DFT results

Formula & Space group & System & Method & Remark & Result & measured \\
\hline
osmium diselenide (OsSe$_{2}$) & No. 205 & - & r2SCAN & - & formation energy -0.28 eV per atom & formation enthalpy -136 kJ/mol, or -0.4698 eV/atom (powder, 298 K, torsion effusion decomposition pressures) \\
CoGaNi$_{2}$ & No. 123 & on the lattice of PtNi2Ga & PBEsol & without LO-TO splitting & highest zone-center phonon frequency 216 cm⁻¹ & - \\
GeHgSe & No. 31 & - & r2SCAN & doubtful: it relaxed to a cell whose proportions differ from the given one's by over 8% & calculated band gap 0.77 eV & - \\
alpha2-GaTi$_{3}$ & - & - & PBEsol & - & formation energy -0.36 eV per atom & - \\
Ag$_{2}$Al$_{3}$Ni & No. 123 & - & r²SCAN+rVV10 & - & volume 14.5 Å³ per atom & - \\
As$_{6}$In$_{7}$P & No. 160 & -2% uniaxial strain along [11-20] & HSE06 & - & calculated band gap 0.41 eV & - \\
Ge$_{2}$Nb$_{3}$SiTi$_{3}$ & No. 189 & - & r²SCAN+D3(BJ)+SOC & - & volume 16.0 Å³ per atom & - \\
Ba$_{2}$FInO$_{3}$ & No. 129 & +1% biaxial strain in the (001) plane & PBEsol & without LO-TO splitting & highest zone-center phonon frequency 562 cm⁻¹ & - \\
Ga$_{2}$Hf & No. 63 & - & r2SCAN & - & density 9.921 g/cm³; mean distance to the nearest neighbour 2.721 Å; lattice constant a 3.983 Å; lattice constant b 14.12 Å; lattice constant c 3.786 Å; mean distance from the Ga site to its first shell of neighbours 2.803 Å & - \\
Ag$_{3}$KSe$_{4}$Zr & No. 215 & +0.8% uniaxial strain along [110] & LDA & - & volume 27.9 Å³ per atom & - \\
C$_{2}$SiTi & No. 156 & at 12 GPa & PBEsol & - & volume 10.7 Å³ per atom & - \\
GeO$_{8}$Pb$_{2}$Si & No. 12 & - & MACE-MPA-0 (machine-learned potential) & - & lowest optical phonon at the zone centre (negative if imaginary) 68.20 cm⁻¹ & - \\